r2SCAN meta-GGA predicts that Cd1 Hg1 Mg1 S4 Zn1 (space group Pm) has a CBM effective mass of 0.16 m0.
r2SCAN meta-GGA gives a neutral Pt vacancy (7-fold site) in Ca3Pt7Zn2 (space group C2/m) (36-atom cell, from the pure elements) a defect formation enthalpy ΔHf of 2.0 eV.
HSEsol gives RuGa2 (space group Fddd) a calculated bandgap energy of 0.6 eV. Experiment gives it a band gap of 0.36 eV (polycrystal, 95% dense, Arrhenius fit of resistivity above 500 K).
DFT-LDA gives the (11-20) AlB2-type TaB2 surface (film 9.3 angstroms in thickness) (remark: doubtful: it includes the strain energy of another functional's geometry) a specific surface energy of 3.0 J m-2.
r2SCAN meta-GGA predicts that Co1 Ir3 Nb4 (space group Pm) has a ΔHf of -0.4 eV/atom.
HSE06 hybrid DFT gives the point defect Hg_Zn in Cu1 Pt1 Sr1 Zn1 (space group R3m) (1 out of 8) (remark: doubtful) a DOS within ~0.4 eV of EF of 0.317 states/eV per atom.
r2SCAN meta-GGA gives a neutral Ga interstitial in YGa6 (space group P4/nbm) (28-atom cell) a DOS within ~0.4 eV of EF of 0.226 states/eV per atom.
MACE-MPA-0 (machine-learned potential) predicts that Br1 H1 K2 S1 (space group P2_1/m) has a minimum optical phonon frequency ω_min at the Γ point (imaginary modes negative) of 35.74 cm^-1.
DFT-LDA gives the (100) As1 Cr1 Te1 surface (space group Pca2_1) (film 6.3 angstroms in thickness) a net spin moment of 1.0 μB/atom.
HSE12s predicts that Al1 N1 has a calculated max. energy gap near EF of 5.968 eV and a calculated E_gap (HOMO-LUMO) of 5.968 eV. Measurements on it find a band gap of 6.2 eV (adamantine, 300 K).
N12-SX gives K1 Se4 Ta1 Tl2 (space group I-42m) a calculated max. energy gap near EF of 2.970 eV and a calculated E_gap (HOMO-LUMO) of 2.970 eV.
GAM gives the (110) Ir1 Mg1 Ta1 Zn1 surface (space group F-43m) (film 8.9 angstroms in thickness) (remark: doubtful: it includes the strain energy of another functional's geometry) a specific surface energy of 2.1 J m-2.
r2SCAN meta-GGA gives a sheet of WMoS4 an ionization potential (IP) of 6.0 eV.
DFT (PBEsol) gives the (10-10) surface of FeCo8Ni3 (space group P-31m) (3.7 Å film) a net spin moment of 1.6 μB/atom.
DFT (PBEsol) predicts that the point defect Sn_Po in Po1 Ti1 (space group P6_3/mmc) (1 out of 18) (remark: doubtful: it relaxed to a cell whose proportions differ from the given one's by over 8%) has an energy of substitution of 0.0 eV.
OFR2 gives Co5 Ru3 (space group Cmm2) a DOS within ~0.4 eV of EF of 1.253 states/eV per atom, a spin polarisation near the Fermi level of -4.31 % and a largest local spin magnetic moment μ_spin of 1.467 μ_B.
DFT (PBEsol) predicts that the point defect Mg_Bi (6-fold site) in Bi3 O7 Sb1 (space group P-1) (1 out of 12) (remark: doubtful) has a total magnetization of the cell of 0.239 μ_B and a largest local spin magnetic moment μ_spin of 0.019 μ_B.
r2SCAN meta-GGA predicts that the point defect Pb_As (4-fold site) in As3 Ca2 Cu4 Ge1 (space group C222) (1 out of 9) has an energy of substitution of 1.0 eV.
DFT (PBEsol) gives Ca2 O8 Sn1 Ti2 (space group C2/m) a mean atomic volume of 13 A^3/atom.
r2SCAN meta-GGA predicts that As3 Ba4 Hg2 P1 (space group Cm) has a directional harmonic mean hole mass ⟨1/mh*⟩⁻¹ of 0.270 m0 and a mixing energy relative to Ba2HgAs2 and Ba2HgP2 in the Cmc21 structure of -1.323 meV per atom.
PBEsol+DMFT predicts that TaNi2Al3 (space group P4/mmm) has a maximum long-time d-shell magnetic moment in the paramagnetic phase of 0.035 μ_B, a maximum instantaneous local moment of a d shell of 0.924 μ_B and a quasiparticle mass renormalisation of 1.093.
vdW-DF-cx gives Mn substituting for Mg in Ca3Mg2Ag (space group P4/mmm) (1 in 8) a DOS within ~0.4 eV of EF of 0.806 states/eV per atom, a spin polarisation near the Fermi level of -7.91 %, a total magnetization of the cell of 4.154 μ_B and a largest local spin magnetic moment μ_spin of 4.210 μ_B.
HSE06 hybrid DFT gives Mo2 N6 Ti1 Zr3 (space group C2/m) a calculated bandgap energy of 0.0 eV.
DFT (PBEsol) predicts that the (010) Fr1 O4 Rb1 surface (space group C2/m) (film 6.4 angstroms in thickness) has a DOS within ~0.2 eV of EF of 2.125 states/eV per atom.